Calculated properties

PET-OMAD-S (machine-learned potential) gives rhombohedral Al3 N8 Ta3 (R-3m, No. 166) a G<sub>VRH</sub> of 110.2 GPa, a Young's modulus (Voigt–Reuss–Hill average) of 284.9 GPa, a single-crystal elastic constant C11 of 410.5 GPa, a single-crystal elastic constant C12 of 173.2 GPa, a single-crystal elastic constant C13 of 100.4 GPa and a single-crystal elastic constant C33 of 489.8 GPa.
MACE-MPA-0 (machine-learned potential) predicts that SnSiO4 (P21) has a G<sub>VRH</sub> of 29.36 GPa, a Young's modulus (Voigt–Reuss–Hill average) of 67.19 GPa, a Poisson's ratio (Voigt–Reuss–Hill average) of 0.144, a longitudinal wave speed c<sub>L</sub> in a polycrystal of 4.364 km s⁻¹, a polycrystalline shear wave velocity of 2.814 km s⁻¹ and a Debye temperature derived from elastic moduli of 367.0 K.
GGA-PBE gives trigonal Cd1 S4 Zn3 (P3m1, No. 156) a G<sub>VRH</sub> of 22.83 GPa, a Young's modulus (Voigt–Reuss–Hill average) of 60.62 GPa, a single-crystal elastic constant C11 of 86.65 GPa, a single-crystal elastic constant C12 of 44.02 GPa and a single-crystal elastic constant C13 of 38.60 GPa.
PET-OMAD-S (machine-learned potential) predicts that rhombohedral Pb1 S1 Se1 Zn1 (R3m, No. 160) (remark: doubtful: the cell is unstable against strain in DFT) has a G<sub>VRH</sub> of 19.80 GPa, a Young's modulus (Voigt–Reuss–Hill average) of 54.00 GPa, a single-crystal elastic constant C11 of 86.06 GPa, a single-crystal elastic constant C12 of 58.16 GPa, a single-crystal elastic constant C13 of 51.21 GPa and a single-crystal elastic constant C33 of 100.3 GPa.
PET-OMAD-S (machine-learned potential) predicts that monoclinic S1 Sb1 Sc1 Te2 (Cm, No. 8) has a G<sub>VRH</sub> of 16.10 GPa, a Young's modulus (Voigt–Reuss–Hill average) of 39.29 GPa, a Poisson's ratio (Voigt–Reuss–Hill average) of 0.220, a longitudinal wave speed c<sub>L</sub> in a polycrystal of 2.869 km s⁻¹, a polycrystalline shear wave velocity of 1.720 km s⁻¹ and a Debye temperature derived from elastic moduli of 187.2 K.
r²SCAN gives cubic Pt1 Si1 Ti1 (F-43m, No. 216) (in the TiNiSi lattice) a G<sub>VRH</sub> of 94.74 GPa, a Young's modulus (Voigt–Reuss–Hill average) of 261.1 GPa, a single-crystal elastic constant C11 of 442.7 GPa, a single-crystal elastic constant C12 of 313.8 GPa and a single-crystal elastic constant C44 of 122.7 GPa.
WC predicts that hexagonal diamond silicon (P6<sub>3</sub>/mmc, No. 194) has a G<sub>VRH</sub> of 60.68 GPa, a Young's modulus (Voigt–Reuss–Hill average) of 149.8 GPa, a relative energy (diamond lattice taken as zero) of 9.70 meV/atom, a Poisson's ratio (Voigt–Reuss–Hill average) of 0.235 and a Vickers hardness predicted by an empirical model of 9.163 GPa. As measured, Si (Fd-3m) has a Young's modulus of 160 GPa (298 K). As measured, Si (cubic, Fd-3m) has a Knoop hardness of 1150 kgf/mm², or 11.28 GPa (298 K). As measured, Si (diamond cubic, Fd-3m) has a shear modulus of 63.7 GPa (300 K, square root of c44(c11-c12)/2 from single-crystal constants). As measured, Si (phase not stated) has a Poisson's ratio of 0.22 (single crystal, listed for {111} silicon).
SevenNet-l3i5 (machine-learned potential) gives tetragonal Co6 Nb1 Ta1 (P4/mmm, No. 123) a G<sub>VRH</sub> of 69.42 GPa, a Young's modulus (Voigt–Reuss–Hill average) of 189.4 GPa, a single-crystal elastic constant C11 of 303.9 GPa, a single-crystal elastic constant C12 of 194.2 GPa, a single-crystal elastic constant C13 of 196.3 GPa and a single-crystal elastic constant C33 of 305.0 GPa.
SevenNet-0 (machine-learned potential) gives tetragonal Al1 N2 Y1 (P4/mmm, No. 123) (in the YScN<sub>2</sub> lattice) a G<sub>VRH</sub> of 90.16 GPa, a Young's modulus (Voigt–Reuss–Hill average) of 227.1 GPa, a single-crystal elastic constant C11 of 279.7 GPa, a single-crystal elastic constant C12 of 46.22 GPa, a single-crystal elastic constant C13 of 127.8 GPa and a single-crystal elastic constant C33 of 264.4 GPa.
Tersoff (force field) predicts that orthorhombic Ge3 Si7 (Imm2, No. 44) has a G<sub>VRH</sub> of 54.71 GPa, a Young's modulus (Voigt–Reuss–Hill average) of 136.7 GPa, a Poisson's ratio (Voigt–Reuss–Hill average) of 0.249, a Vickers hardness predicted by an empirical model of 8.262 GPa, a longitudinal wave speed c<sub>L</sub> in a polycrystal of 7.027 km s⁻¹ and a polycrystalline shear wave velocity of 4.063 km s⁻¹.
PET-OMat-S (machine-learned potential) gives monoclinic Al2 As1 P1 (Cm, No. 8) a G<sub>VRH</sub> of 42.41 GPa, a Young's modulus (Voigt–Reuss–Hill average) of 106.8 GPa, a Poisson's ratio (Voigt–Reuss–Hill average) of 0.259, a Vickers hardness predicted by an empirical model of 6.404 GPa, a longitudinal wave speed c<sub>L</sub> in a polycrystal of 6.597 km s⁻¹ and a polycrystalline shear wave velocity of 3.762 km s⁻¹.
GFN1-xTB (tight binding) gives orthorhombic As1 In2 P1 (Ima2, No. 46) a G<sub>VRH</sub> of 18.07 GPa, a Young's modulus (Voigt–Reuss–Hill average) of 49.26 GPa, a highest phonon frequency at q = 0 for the cell used in the calculation of 328.7 cm-1, an energy difference ΔE with respect to the R3m ordered configuration of -2.199 meV/atom, a Poisson's ratio (Voigt–Reuss–Hill average) of 0.363 and a Vickers hardness predicted by an empirical model of 2.729 GPa.
r²SCAN gives wurtzite cadmium selenide (P6<sub>3</sub>mc, No. 186) a G<sub>VRH</sub> of 14.86 GPa, a Young's modulus (Voigt–Reuss–Hill average) of 40.67 GPa, a single-crystal elastic constant C11 of 72.31 GPa, a single-crystal elastic constant C12 of 44.04 GPa and a single-crystal elastic constant C13 of 37.15 GPa. When it is measured, the shear modulus is 15.29 GPa (polycrystal, 295 K, from pulse-echo speeds of sound), the Young's modulus is 41 GPa (polycrystal, 298 K), the C11 is 70.46 GPa (hexagonal, single crystal, 298 K), the C12 is 46.1 GPa (wurtzite) and the C13 is 39.3 GPa (single crystal, 298 K).
MACE-MPA-0 (machine-learned potential) gives rhombohedral O6 Sc2 Ti1 Zn1 (R3, No. 146) a G<sub>VRH</sub> of 57.92 GPa, a Young's modulus (Voigt–Reuss–Hill average) of 147.9 GPa, a single-crystal elastic constant C11 of 235.4 GPa, a single-crystal elastic constant C12 of 102.2 GPa, a single-crystal elastic constant C13 of 45.19 GPa and a single-crystal elastic constant C33 of 169.3 GPa.
MACE-MPA-0 (machine-learned potential) gives Re3Ir5 (Pmm2) a G<sub>VRH</sub> of 197.1 GPa and a Young's modulus (Voigt–Reuss–Hill average) of 506.7 GPa.
PET-OMat-S (machine-learned potential) gives MnNi2Cu2 (I4/mmm) a G<sub>VRH</sub> of 60.55 GPa, a Young's modulus (Voigt–Reuss–Hill average) of 156.8 GPa, a single-crystal elastic constant C11 of 194.2 GPa, a single-crystal elastic constant C12 of 48.51 GPa, a single-crystal elastic constant C13 of 129.7 GPa and a single-crystal elastic constant C33 of 202.7 GPa.
r²SCAN gives In2AlSb3 (C2221) (on the lattice of Ga2AlSb3) a G<sub>VRH</sub> of 24.81 GPa, a Young's modulus (Voigt–Reuss–Hill average) of 67.38 GPa, a Poisson's ratio (Voigt–Reuss–Hill average) of 0.358, a longitudinal wave speed c<sub>L</sub> in a polycrystal of 4.349 km s⁻¹ and a polycrystalline shear wave velocity of 2.047 km s⁻¹.
PET-OMat-S (machine-learned potential) predicts that tetragonal Co1 Cu2 Ni1 (I-4m2, No. 119) has a G<sub>VRH</sub> of 66.18 GPa, a Young's modulus (Voigt–Reuss–Hill average) of 176.0 GPa, a single-crystal elastic constant C11 of 218.5 GPa, a single-crystal elastic constant C12 of 151.8 GPa, a single-crystal elastic constant C13 of 146.6 GPa and a single-crystal elastic constant C33 of 225.6 GPa.
MACE-MPA-0 (machine-learned potential) predicts that hexagonal Mo1 N2 Nb1 (P6<sub>3</sub>/mmc, No. 194) has a G<sub>VRH</sub> of 181.8 GPa, a Young's modulus (Voigt–Reuss–Hill average) of 477.1 GPa, a single-crystal elastic constant C11 of 666.9 GPa, a single-crystal elastic constant C12 of 312.7 GPa, a single-crystal elastic constant C13 of 249.4 GPa and a single-crystal elastic constant C33 of 869.4 GPa.
PET-OMAD-S (machine-learned potential) predicts that trigonal Al3 As5 Ga5 Sb3 (P3m1, No. 156) has a G<sub>VRH</sub> of 31.28 GPa, a Young's modulus (Voigt–Reuss–Hill average) of 79.49 GPa, a single-crystal elastic constant C11 of 100.4 GPa, a single-crystal elastic constant C12 of 40.20 GPa, a single-crystal elastic constant C13 of 29.04 GPa and a single-crystal elastic constant C33 of 123.3 GPa.
SevenNet-0 (machine-learned potential) gives orthorhombic Co1 O4 V1 (Cmmm, No. 65) a G<sub>VRH</sub> of 25.90 GPa and a Young's modulus (Voigt–Reuss–Hill average) of 71.95 GPa.
PET-OMat-S (machine-learned potential) predicts that orthorhombic Ag2 Al2 Co1 Ti1 (Amm2, No. 38) (remark: doubtful: it relaxed to a cell whose proportions differ from the given one's by over 8%) has a G<sub>VRH</sub> of 34.53 GPa, a Young's modulus (Voigt–Reuss–Hill average) of 94.01 GPa, a Poisson's ratio (Voigt–Reuss–Hill average) of 0.361, a longitudinal wave speed c<sub>L</sub> in a polycrystal of 4.831 km s⁻¹, a polycrystalline shear wave velocity of 2.251 km s⁻¹ and a Debye temperature derived from elastic moduli of 304.1 K.
MACE-MPA-0 (machine-learned potential) gives InGaAl2S6 (P-3m1) a G<sub>VRH</sub> of 31.86 GPa, a Young's modulus (Voigt–Reuss–Hill average) of 85.21 GPa, a single-crystal elastic constant C11 of 126.4 GPa, a single-crystal elastic constant C12 of 85.79 GPa, a single-crystal elastic constant C13 of 50.30 GPa and a single-crystal elastic constant C33 of 160.8 GPa.
GGA-PBE gives half-Heusler TiPtGe (F-43m) a G<sub>VRH</sub> of 59.23 GPa, a Young's modulus (Voigt–Reuss–Hill average) of 157.3 GPa, a single-crystal elastic constant C11 of 203.6 GPa, a single-crystal elastic constant C12 of 126.7 GPa and a single-crystal elastic constant C44 of 79.17 GPa.
MACE-MPA-0 (machine-learned potential) gives monoclinic Hf1 N3 Zr2 (P2/m, No. 10) a G<sub>VRH</sub> of 127.6 GPa, a Young's modulus (Voigt–Reuss–Hill average) of 328.7 GPa, a highest phonon frequency at q = 0 for the cell used in the calculation of 479.3 cm-1, an energy difference ΔE with respect to the P21/m ordered configuration of 6.055 meV/atom, a Poisson's ratio (Voigt–Reuss–Hill average) of 0.288 and a longitudinal wave speed c<sub>L</sub> in a polycrystal of 6.804 km s⁻¹.
SevenNet-l3i5 (machine-learned potential) gives MnFe2Pt4Pd5 (Pmmm) a G<sub>VRH</sub> of 77.29 GPa, a Young's modulus (Voigt–Reuss–Hill average) of 203.4 GPa, a Poisson's ratio (Voigt–Reuss–Hill average) of 0.316, a longitudinal wave speed c<sub>L</sub> in a polycrystal of 4.572 km s⁻¹, a polycrystalline shear wave velocity of 2.373 km s⁻¹ and a Debye temperature derived from elastic moduli of 321.3 K.
GGA-PBE predicts that cubic rubidium chloride (RbCl) (Fm-3m, No. 225) (in the KCl lattice) has a G<sub>VRH</sub> of 9.46 GPa, a Young's modulus (Voigt–Reuss–Hill average) of 25.50 GPa, a single-crystal elastic constant C11 of 66.09 GPa, a single-crystal elastic constant C12 of 8.97 GPa and a single-crystal elastic constant C44 of 3.50 GPa. In experiments on unstrained RbCl (cubic, Fm-3m), the shear modulus is 7.5 GPa (polycrystal, 293 K) and the Young's modulus is 21 GPa (polycrystal, 293 K).
PET-OMat-S (machine-learned potential) gives rhombohedral Co3 Ge1 Pd1 Si3 (R3, No. 146) a G<sub>VRH</sub> of 71.79 GPa, a Young's modulus (Voigt–Reuss–Hill average) of 190.3 GPa, a single-crystal elastic constant C11 of 276.6 GPa, a single-crystal elastic constant C12 of 132.7 GPa, a single-crystal elastic constant C13 of 129.3 GPa and a single-crystal elastic constant C33 of 297.2 GPa.
GGA-PBE gives alpha-germanium telluride a G<sub>VRH</sub> of 23.62 GPa, a Young's modulus (Voigt–Reuss–Hill average) of 56.90 GPa, a single-crystal elastic constant C11 of 86.65 GPa, a single-crystal elastic constant C12 of 17.48 GPa and a single-crystal elastic constant C13 of 17.53 GPa. In experiments on it, the shear modulus is 23.4 GPa (ultrasonic pulse-echo time of flight) and the Young's modulus is 50.9 GPa (resonant ultrasound spectroscopy at room temperature).
CHGNet 0.3.0 (machine-learned potential) predicts that wurtzite zinc selenide has a G<sub>VRH</sub> of 17.42 GPa, a Young's modulus (Voigt–Reuss–Hill average) of 46.41 GPa, a single-crystal elastic constant C11 of 71.93 GPa, a single-crystal elastic constant C12 of 40.15 GPa, a single-crystal elastic constant C13 of 28.73 GPa and a single-crystal elastic constant C33 of 76.75 GPa. In the lab, ZnSe (F-43m) shows a shear modulus of 29.1 GPa and a Young's modulus of 70 GPa (CVD material).
PET-MAD-S 1.6 (machine-learned potential) predicts that hexagonal C3 Hf4 Si1 (P6<sub>3</sub>/mmc, No. 194) has a G<sub>VRH</sub> of 122.2 GPa, a Young's modulus (Voigt–Reuss–Hill average) of 300.0 GPa, a single-crystal elastic constant C11 of 344.8 GPa, a single-crystal elastic constant C12 of 104.4 GPa, a single-crystal elastic constant C13 of 117.5 GPa and a single-crystal elastic constant C33 of 287.7 GPa.
MACE-MPA-0 (machine-learned potential) gives rhombohedral S1 Se3 Sn2 (R-3m, No. 166) a G<sub>VRH</sub> of 20.05 GPa, a Young's modulus (Voigt–Reuss–Hill average) of 50.40 GPa, a single-crystal elastic constant C11 of 68.06 GPa, a single-crystal elastic constant C12 of 23.49 GPa, a single-crystal elastic constant C13 of 15.84 GPa and a single-crystal elastic constant C33 of 65.13 GPa.